HSE06 run on monoclinic Li5SbO5 [C2/m] finished: mean electron effective mass = 0.53 electron masses
r²SCAN run on hexagonal Hf3TiBi2As2 [P-6m2] finished: formation energy = -0.72 eV per atom
PBEsol run on Nb3Co3Cu4 [P3m1] finished: net magnetic moment = 0.45 μB per atom
r²SCAN run on In2Ga5P6Sb [R3m] finished: formation energy = -0.38 eV per atom
revTPSS run on tetragonal SrCoHgGa2 [P4/mmm] finished: volume = 21.0 Å³ per atom
r²SCAN run on rhombohedral Cr3Mo3Si2 [R-3], +1% uniaxial strain along [1-100] finished: density of states within about 0.4 eV of the Fermi level = 0.596 states/eV per atom, energy relative to the unstrained cell = 1.355 meV/atom, uniaxial stress, positive in tension = 3.384 GPa
r²SCAN run on 21H-silicon carbide, -1.5% biaxial strain in the (0001) plane finished: volume = 10.1 Å³ per atom [experiment: unstrained SiC (R3m): volume = 10.36 Å³/atom (diffraction)]
SOGGA run on monoclinic Cu2Ni2TeO6 [C2/m] (remark: doubtful: it includes the strain energy of another functional's geometry) finished: formation energy = -0.65 eV per atom
r²SCAN run on EuI2 [Pnma] finished: bulk modulus = 17 GPa
PET-OMat-S+D3(BJ) (machine-learned potential) run on rhombohedral La2GeI2 [R-3m] finished: volume = 36.4 Å³ per atom [experiment: volume = 37.51 Å³/atom (diffraction)]
LDA run on CuAu-ordered CuInS2 [P-4m2], +0.8% biaxial strain in the (001) plane finished: energy relative to the unstrained cell = 0.650 meV/atom, mean in-plane stress, positive in tension = 0.663 GPa
rVV10 run on VSn2S4Se2 [Cm], spins alternating (001) planes finished: density = 4.487 g/cm³, mean distance to the nearest neighbour = 2.518 Å
LDA run on tetragonal K2NiCl5 [I4mm], on the lattice of Rb2NiCl5 finished: largest spin moment on one atom = 0.602 μB
SCAN+rVV10 run on Mg2GeSiP4 [I-4] finished: volume = 21.2 Å³ per atom
CHGNet 0.3.0 (machine-learned potential) run on Ba3SrNi2P2O12 [P-4m2] finished: elastic constant C44 = 83.39 GPa, Poisson's ratio (Hill average) = 0.326, longitudinal speed of sound in a polycrystal = 6.265 km/s, transverse speed of sound in a polycrystal = 3.182 km/s, elastic Debye temperature = 463.8 K
HSE06 run on monoclinic HfPdNi2Si4 [Pm] finished: theoretical band gap = 0.00 eV
revTPSS run on trigonal NaTiS2 (sodium titanium disulfide) [P-3m1] finished: volume = 18.0 Å³ per atom [experiment: NaTiS2 (R-3m): volume = 17.87 Å³/atom (diffraction)]
GFN1-xTB (tight binding) run on tetragonal Pb3SnSe2Te2 [P4/mmm], +0.75% uniaxial strain along [110] finished: volume = 27.3 Å³ per atom
PBEsol run on monoclinic LiNb13O33 [C2/m] finished: mean electron effective mass = 0.82 electron masses
MACE-MPA-0 (machine-learned potential) run on hexagonal MoIrSi [P-62m] (remark: without LO-TO splitting) finished: highest zone-center phonon frequency = 389 cm⁻¹
PBEsol run on tetragonal Fe4Ni3 [I4/mmm] finished: largest spin moment on one atom = 2.389 μB
HSE06+BSE run on tetragonal CsLi2Cl3 [P-4m2] finished: refractive index at 589 nm with excitons = 1.808
SCAN run on tetragonal Ca3Hf2Te7 [I4/mmm] (remark: doubtful: it includes the strain energy of another functional's geometry) finished: formation energy = -0.96 eV per atom
AM05+SOC run on tetragonal Ti4RuRh [P4/mmm] finished: theoretical band gap = 0.00 eV
CAM-B3LYP run on Sr12Si3GeO4 [Pm], +3% uniaxial strain along [001] finished: theoretical band gap = 3.30 eV
LAK run on monoclinic Mg4MnCd3S4Te4 [Cm], +1.5% uniaxial strain along [010] finished: theoretical band gap = 2.11 eV
LDA run on BaCu3O4 [Cmmm], +2.25% uniaxial strain along [001], other dimensions held (remark: doubtful) finished: largest spin moment on one atom = 0.000 μB
optB88-vdW run on Ta2Ru [C2/m], +1.2% uniaxial strain along [100] finished: density of states within about 0.2 eV of the Fermi level = 0.710 states/eV per atom
r²SCAN run on orthorhombic Nb5Ru [Cmmm] finished: volume = 17.1 Å³ per atom
TASK run on monoclinic GeClBr [C2/m] finished: hole mass (harmonic mean over directions) = 1.718 m_e
PBEsol+DMFT run on cubic CuNi3S4 [P-43m] finished: largest lasting moment of a d shell in the paramagnet = 0.161 μB, largest instantaneous moment of a d shell = 1.113 μB, mass enhancement of the quasiparticles = 1.330
PBEsol run on Ba2CoOsO6 [I4/mmm] (remark: not the ground state) finished: density of states within about 0.4 eV of the Fermi level = 0.669 states/eV per atom, spin polarisation near the Fermi level = 7.88 %, largest spin moment on one atom = 2.545 μB